Simulation summary

S (P3221) by r2SCAN+rVV10 → V/N 23.8 Å³ per atom; vs measured: S (Fddd): volume = 25.76 Å³/atom (298 K, diffraction)
SbSiTe3 (R-3) by rev-vdW-DF2 → total magnetic moment per atom 0.00 Bohr magnetons per atom
Lu6WO12 (R-3) by r2SCAN+rVV10 → static εr 23.3
β1-Ni3Si by r2SCAN → room-temperature resistivity 36.4 μΩ cm; vs measured: resistivity = 93 μΩ cm (293 K)
trigonal V2Sr4O9 (#165) by r2SCAN → E_form -2.87 eV atom⁻¹
Hf4ZrN5 (I4/m), (001) surface by r2SCAN → work function φ 2.15 eV
tetragonal Al2FeMn (#123) by r2SCAN → K0 120 GPa
tetragonal ScKRb2F6 by HSE06 with independent particles, at long wavelengths → Δn(ω→0) (IPA on HSE06 bands) 0.002, n(0) (HSE06, IPA) 1.42
tetragonal Sn5Na (#113) by Eliashberg theory (on r2SCAN's linear response, with PBEsol's spin-orbit correction) → linear specific heat coefficient γel (r2SCAN, incl. any SOC correction) 3.64 mJ/(mol K²), anisotropic Migdal–Eliashberg critical temperature Tc (r²SCAN, SOC-corrected where applicable) 1.6 K, EPC constant λ (r2SCAN, SOC-corrected where applicable) 0.54, superconducting critical temperature Tc (isotropic Migdal–Eliashberg, r2SCAN, with any spin–orbit coupling correction) 0.9 K, clean-limit λL (r2SCAN, SOC-corrected where applicable) 58 nm, clean-limit coherence length (r2SCAN, with any SOC correction) 1078 nm
Ca2Si5N8 (Cc) by r2SCAN+rVV10 → K0 177 GPa
orthorhombic CuZr2Ge4 (151) surface (#63) by r2SCAN → surface energy σ 1.52 J m⁻²
hexagonal GaNb3C2 (#194) by anisotropic Eliashberg theory in r2SCAN → anisotropic Migdal–Eliashberg critical temperature Tc (r²SCAN, SOC-corrected where applicable) 3.1 K
tetragonal SnCdAg2Te4 (121) surface (#82) by r2SCAN → surface energy σ 0.33 J m⁻²
Cs3VF8 (Cm) by r2SCAN+U → V/N 20.1 Å³ per atom
tetragonal AuRe2Hf3 (#123) by r2SCAN → crystal density 16.88 g/cc, energy relative to competing phases -11 meV atom⁻¹, cohesive energy 6.74 eV atom⁻¹, Fermi-level density of states 0.63 per eV per atom
MgGeTeO6 (P312) by HSE06 → E_form -1.65 eV atom⁻¹
orthorhombic NiLa2P (#63) by r2SCAN → electrical resistivity due to phonon scattering at room temperature in the direction of highest conductivity (r²SCAN plus any spin-orbit coupling correction) 40.22 μΩ cm
NbVO5 (Pnma) by r2SCAN+rVV10 → crystal density 3.24 g/cc, energy relative to competing phases 19 meV atom⁻¹, cohesive energy 6.41 eV atom⁻¹
hexagonal CdTi4C3 (#194) by r2SCAN → V/N 12.6 Å³ per atom
In3AsP2 (Cc) by TASK → calculated Eg 1.36 eV
orthorhombic Mo4Tm4O11 (#55) by r2SCANh → crystal density 8.96 g/cc, energy relative to competing phases -46 meV atom⁻¹
orthorhombic ZnV3 (#65) by r2SCAN → V/N 13.4 Å³ per atom
Y2MoO5 (Pnma) by r2SCAN+U (remark: without scattering by spins) → BTE-calculated LTC along the a axis at room temperature using r2SCAN+U 7.24 W m⁻¹ K⁻¹, lattice contribution to the thermal conductivity along b at room temperature (Peierls–Boltzmann equation, r2SCAN with a Hubbard U correction) 10.02 W m⁻¹ K⁻¹, κph ∥ c (300 K, BTE, r2SCAN with Hubbard U) 7.51 W m⁻¹ K⁻¹, lattice thermal conductivity along the most conductive direction at room temperature (BTE, r2SCAN+U) 10.02 W m⁻¹ K⁻¹, average κL at room temperature without isotope scattering (r2SCAN+U, phonon BTE) 8.33 W m⁻¹ K⁻¹
monoclinic Mo2Y5O12 (#12) by r2SCAN → E_form -3.35 eV atom⁻¹